We ran MACE-MPA-0+D3(BJ) (machine-learned potential) on Al2SbP (R3m) and found that its C44 is 27.90 GPa.

Measurements on GaAs (F-43m) find a highest zone-centre phonon of 268.2 cm⁻¹ (far-infrared ellipsometry). We ran PBEsol+D3(BJ) on GaAs (gallium monoarsenide) (remark: without LO-TO splitting) and found that its highest phonon wavenumber at q = 0 (without LO–TO splitting) is 273 cm⁻¹.

When NiCuSe2S2 (P2/m) is calculated with PBEsol, the density of states N(E) averaged over approximately EF ± 0.2 eV is 0.546 states/eV per atom.

When Mg2SO4 (P2/c) is calculated with PBE, the average of the 4 shortest interatomic distances from the Mg site is 2.335 angstrom.

When CoWP (Pnma) (+0.5% uniaxial strain parallel to [010]) is calculated with PBEsol, the density of states N(E) averaged over approximately EF ± 0.4 eV is 0.613 states/eV per atom, the ΔE vs. the undeformed cell is 0.209 meV atom⁻¹ and the uniaxial stress σ (positive in tension) is 1.284 GPa.

We ran PET-MAD-S 1.6+D3(BJ) (machine-learned potential) on 24R-carborundum (biaxially strained by -1% in the (0001) plane) and found that its ΔE vs. the undeformed cell is 3.641 meV atom⁻¹ and its mean biaxial stress (tension positive) is -5.813 GPa.

When 4H-Au (P63/mmc) is calculated with LDA, the min. optical phonon freq. at Γ (imag. as negative) is 29.28 cm⁻¹.

When HfSi4C3Ge2 (I-4m2) is calculated with MACE-MPA-0 (machine-learned potential) (remark: without LO-TO splitting), the highest phonon wavenumber at q = 0 (without LO–TO splitting) is 625 cm⁻¹.